Simulation summary

crystal; space group; system; measured; theory; result
zincblende cadmium oxide; -; temperature: 300; -; Boltzmann equation in r²SCAN; "mean relative phonon linewidth at room temperature (BTE, r2SCAN) 1.24 %; r2SCAN BTE coherent share of κ_lat at room temperature 1.38 %"
Fe-Pd compound FePd3; Pmmn; -; -; r²SCAN; "density ρ 10.83 g cm⁻³; signed distance to the hull of all other phases (positive above) 12 meV atom⁻¹; cohesive energy per atom 4.39 eV per atom; density of states at the Fermi energy 0.42 per eV per atom"
Ag2InGaTe4; I-4; -; AgGa0.5In0.5Te2 (alloy, I-42d): band gap 1.16 eV (film, 295 K, optical absorption edge); HSE06; theoretical band gap 1.08 eV
sodium cadmium phosphide Na4CdP2; Cc; -; -; G0W0 with spin-orbit coupling; theoretical band gap 1.46 eV